A (001)-oriented surface of LaCrF$_6$ in Fm-3m (film thickness 12.6 Å) was studied in PBEsol+U, where its largest spin moment on one atom equals 2.807 μB.
Within mBEEF, D03 Mg$_3$Pr is found to have a largest spin moment on one atom of 2.297 μB.
Within revPBE0, cubic elpasolite Rb$_2$NaHoF$_6$ is found to have a largest spin moment on one atom of 3.932 μB.
A (010)-oriented surface of Mn$_2$HfWO$_8$ in Cmmm (film thickness 10.5 Å) was studied in r2SCAN+rVV10 (remark: not the ground state), where its largest spin moment on one atom equals 3.469 μB.
Mo3VSeTe7 in P3m1 was studied in DFT (LDA) (remark: doubtful: the moment doesn't fit the electron count, so bands are partly filled on this k-mesh), where its largest spin moment on one atom equals 1.018 μB.
Within PBEsol+U, Pu$_2$O$_2$ICl in P4mm is found to have a largest spin moment on one atom of 5.144 μB.
Within HSE12s, the (10-10) surface of BaGdO3 in R-3c (7.1 Å film) is found to have a largest spin moment on one atom of 6.921 μB.
KMnCl3 in P21/m was studied in DFT (r2SCAN) (remark: not the ground state), where its largest spin moment on one atom equals 4.441 μB. Experimentally, KMnCl3 (α, Pnma) has an ordered moment of 4.6 μB (for Mn).
A (010) film of Ag2Cu2TeO6 (about 9 Å thick (on the ordered crystal's own axes), with Zn for the outermost Cu) was studied in DFT (r2SCAN), where its largest spin moment on one atom equals 0.620 μB.
Cs$_4$IrRhBr$_{10}$ in I4/mmm was studied in hybrid DFT (HSE06), where its largest spin moment on one atom equals 0.003 μB.
A (11-20)-oriented surface of RbCrSe$_2$ in R-3m (film thickness 3.8 Å) was studied in r2SCAN+rVV10, where its largest spin moment on one atom equals 3.090 μB.
Within DFT (PBEsol), BaUTe4 in C2/m (remark: doubtful: the k-mesh, or the interpolation on it, may be too coarse) is found to have a largest spin moment on one atom of 2.122 μB.
Within PBEsol+U, the (0001) surface of HoOF in R-3m (12.5 Å film) is found to have a largest spin moment on one atom of 3.939 μB.
Within PBEsol+SOC, NaErO2 in R-3m (remark: doubtful) is found to have a largest spin moment on one atom of 2.713 μB and a largest orbital moment on one atom, in size of 4.060 μB.
Within PBEsol+U, the (0001) surface of AmCl3 in P63/m (8.2 Å film) is found to have a largest spin moment on one atom of 6.138 μB.
Within BEEF-vdW, a F$_{O}$ center (site 1 of 4) in CuZnP$_2$O$_7$ in C2 (site fraction 1/28) (remark: doubtful: the cell's symmetry or starting geometry may have kept it from a lower structure) is found to have a largest spin moment on one atom of 0.547 μB.
Gd$_2$Ti$_2$O$_7$ (gadolinium titanate) in Fd-3m was studied in TASK, where its largest spin moment on one atom equals 6.742 μB. In the lab, Gd2Ti2O7 (Fd-3m) shows an ordered moment of 6.7 μB (for Gd, give or take 0.1, the largest, on the ordered three quarters of sites, at 0.03 K, by neutron diffraction, on a powder).
Within HSEsol, the (10-10) surface of CdCo2F6 in P-31m (9.0 Å film) is found to have a largest spin moment on one atom of 2.727 μB.
P substituting for Ti in tetragonal PbTiO3 in P4mm (1 in 8) was studied in DFT (r2SCAN), where its largest spin moment on one atom equals 0.115 μB.
A neutral Va$_{H}$ center in Cs$_2$PdH$_2$ in Pnnm (supercell of 30 atoms) was studied in hybrid DFT (HSE06) (remark: doubtful: the result may have an error that comes from the set-up or the analysis), where its largest spin moment on one atom equals 0.181 μB.
Within N12, the (100) surface of H2MnOCl2 in Pnma (4.4 Å film) is found to have a largest spin moment on one atom of 4.431 μB.
Within DFT (PBEsol), a Cr$_{Si}$ center (site 3 of 4) in SnSi$_2$N$_4$ in Pm (site fraction 1/8) (remark: doubtful: two programs disagree under PBEsol) is found to have a largest spin moment on one atom of 1.707 μB.
A freestanding sheet of MnSn$_2$O$_2$Cl$_2$ in C2/m (number of layers: 1) was studied in r2SCAN+rVV10 (remark: not the ground state), where its largest spin moment on one atom equals 4.297 μB.
A (001)-oriented surface of TiVO$_4$ in C2/m (film thickness 6.2 Å) was studied in hybrid DFT (HSE06), where its largest spin moment on one atom equals 0.755 μB.